fluorite-type SrCl<sub>2</sub> (Fm-3m, cubic) / r²SCAN (remark: doubtful: two programs disagree under PBEsol) / computed band gap 5.94 eV [experiment: band gap = 7.5 eV]
In<sub>4</sub>Ga<sub>2</sub>Sb<sub>3</sub>As<sub>3</sub> (P-4m2, tetragonal), +1% [110] uniaxial strain / GGA-PBE / computed band gap 0.00 eV
WP (Fm-3m, cubic), pressure: 10 GPa / PET-OMat-S (machine-learned potential) / volume 14.7 Å³ per atom [experiment: WP (Pnma) at ambient pressure: volume = 14.39 Å³/atom (diffraction)]
Ru<sub>2</sub>Cu<sub>3</sub> (R-3m, rhombohedral), biaxially strained by -0.5% in the (0001) plane / GGA-PBEsol / lattice constant a 2.613 Å / lattice constant c 31.40 Å / density 10.54 g/cm³ / mean distance to the nearest neighbour 2.536 Å / shortest distance from Ru to its first shell of neighbours 2.570 Å / longest distance from Ru to its first shell of neighbours 2.654 Å
Li<sub>8</sub>VO<sub>6</sub> (R-3, rhombohedral), pressure: 9 GPa / WC / volume 7.6 Å³ per atom
Li<sub>3</sub>In (I4/mmm, tetragonal) / GGA-PBE / density of states within about 0.2 eV of the Fermi level 0.389 states/eV per atom / mean Fermi velocity 7.348 10⁵ m/s
BaCaTi2O6 (Pmm2) / GGA-PBE / lowest optical phonon at the zone centre (negative if imaginary) 113.5 cm⁻¹ / mean electronic relative permittivity 5.258 / long-wavelength refractive index (mean over directions) 2.293
IrCo2Ni (P4/mmm), at 16 GPa / MACE-MPA-0 (machine-learned potential) / volume 11.4 Å³ per atom
WSe<sub>3</sub> (P-42<sub>1</sub>m, tetragonal) / GGA-PBE (remark: doubtful) / computed band gap 0.58 eV
Ge<sub>3</sub>Si (P-6m2, hexagonal), +1.5% [0001] uniaxial strain / GGA-PBEsol (remark: without LO-TO splitting) / top optical phonon 390 cm⁻¹
GeSi<sub>5</sub>N<sub>8</sub> (Pm, monoclinic), (001) in-plane biaxial strain of -2.4%, no out-of-plane cell relaxation / GGA-PBE / mean distance to the nearest neighbour 1.725 Å / shortest distance from N to its first shell of neighbours 1.708 Å / longest distance from N to its first shell of neighbours 1.821 Å
stannite Cu<sub>2</sub>HgSiTe<sub>4</sub> (I-42m, tetragonal), -0.75% [110] uniaxial strain / MACE-MPA-0 (machine-learned potential) / energy relative to the unstrained cell 0.275 meV/atom / uniaxial stress, positive in tension -0.397 GPa
YScO<sub>3</sub> (R32, rhombohedral) / GGA-PBEsol / static permittivity 18.8 [experiment: YScO3 (amorphous): static permittivity = 17 (film)]
K3NbO8 (I-42m) / r²SCAN / volume 15.0 Å³ per atom
SrCaCu<sub>2</sub>Sb<sub>2</sub> (P-3m1, trigonal), +1% [0001] uniaxial strain / GGA-PBE / lattice constant a 4.505 Å / lattice constant c 8.643 Å / density 5.447 g/cm³ / mean distance to the nearest neighbour 2.855 Å / shortest distance from Ca to its first shell of neighbours 3.278 Å / longest distance from Ca to its first shell of neighbours 3.321 Å
CaLaRu2O6 (Fm-3m) / SevenNet-l3i5 (machine-learned potential) / longitudinal speed of sound in a polycrystal 5.982 km/s / transverse speed of sound in a polycrystal 2.689 km/s / elastic Debye temperature 389.7 K
FePt<sub>2</sub>Ni (P4/mmm, tetragonal), (110) in-plane biaxial strain of +3%, no out-of-plane cell relaxation / GGA-PBE / net moment 1.21 μB per atom
Pd<sub>4</sub>SiGe (P-6m2, hexagonal), using the Co<sub>4</sub>SiGe cell parameters / GGA-PBEsol / mean distance to the nearest neighbour 2.308 Å / mean distance from the Pd site to its first shell of neighbours 2.504 Å
Sn2GeMgO4, sheet / HSE06@PBE (remark: doubtful) / electron affinity 1.96 eV
Ge2SbInTe5 (P3m1), +2.4% biaxial strain in the (0001) plane / rVV10 / density of states within about 0.4 eV of the Fermi level 0.287 states/eV per atom / energy relative to the unstrained cell 6.398 meV/atom / mean in-plane stress, positive in tension 1.371 GPa
Cd2Zn3S4Se (R3m), at 1 GPa / PET-MAD-S 1.6 (machine-learned potential) / volume 22.1 Å³ per atom
hcp Fe (P63/mmc) / MEAM (force field) / volume 11.8 Å³ per atom [experiment: Fe (Im-3m): volume = 11.84 Å³/atom (diffraction)]
cubic spinel Ge<sub>3</sub>N<sub>4</sub>, +1% [110] uniaxial strain / PET-OMAD-S (machine-learned potential) / energy relative to the unstrained cell 1.199 meV/atom / uniaxial stress, positive in tension 3.913 GPa
ε-MoO<sub>3</sub> / LDA / volume 11.8 Å³ per atom [experiment: MoO3 (Pnma): volume = 12.68 Å³/atom (diffraction)]
YSc2InN4 (Pmmm), +1% biaxial strain in the (100) plane / MACE-MPA-0 (machine-learned potential) / volume 12.9 Å³ per atom
Er3CoSi3 (C2/m) / GGA-PBE / volume 19.1 Å³ per atom
LiAsF<sub>6</sub> (R-3, rhombohedral), -3% axial strain along [11-20] at fixed cross-section / GGA-PBEsol (remark: without LO-TO splitting) / top optical phonon 669 cm⁻¹ [experiment: unstrained LiAsF6 (R-3): highest zone-centre phonon = 712 cm⁻¹ (powder, infrared absorption)]
WSe<sub>2</sub>, two-dimensional (2D) nanosheet / rev-vdW-DF2 (remark: without LO-TO splitting) / top optical phonon 302 cm⁻¹
TiCoAl<sub>2</sub> (R3m, rhombohedral) / GGA-PBE / density of states within about 0.2 eV of the Fermi level 1.025 states/eV per atom / mean Fermi velocity 2.130 10⁵ m/s / Drude plasma energy (mean over directions) 3.578 eV / Drude plasma energy (in the basal plane) 3.774 eV / resistivity times mean free path, ρλ (mean over directions) 11.23 10⁻¹⁶ Ω m² / resistivity times mean free path, ρλ (in the basal plane) 11.35 10⁻¹⁶ Ω m²
Li<sub>3</sub>Co<sub>4</sub>O<sub>4</sub>F<sub>3</sub> (I4/mmm, tetragonal) / LDA / density of states within about 0.4 eV of the Fermi level 0.803 states/eV per atom / spin polarisation near the Fermi level -75.65 % / largest spin moment on one atom 2.521 μB
Rh<sub>5</sub>B<sub>4</sub> (P6<sub>3</sub>/mmc, hexagonal) / PET-OMat-S (machine-learned potential) / energy of formation -0.35 eV per atom
CuNi<sub>4</sub>GaSe<sub>8</sub> (F-43m, cubic), (110) in-plane biaxial strain of +1.5%, no out-of-plane cell relaxation / GGA-PBEsol / computed band gap 0.00 eV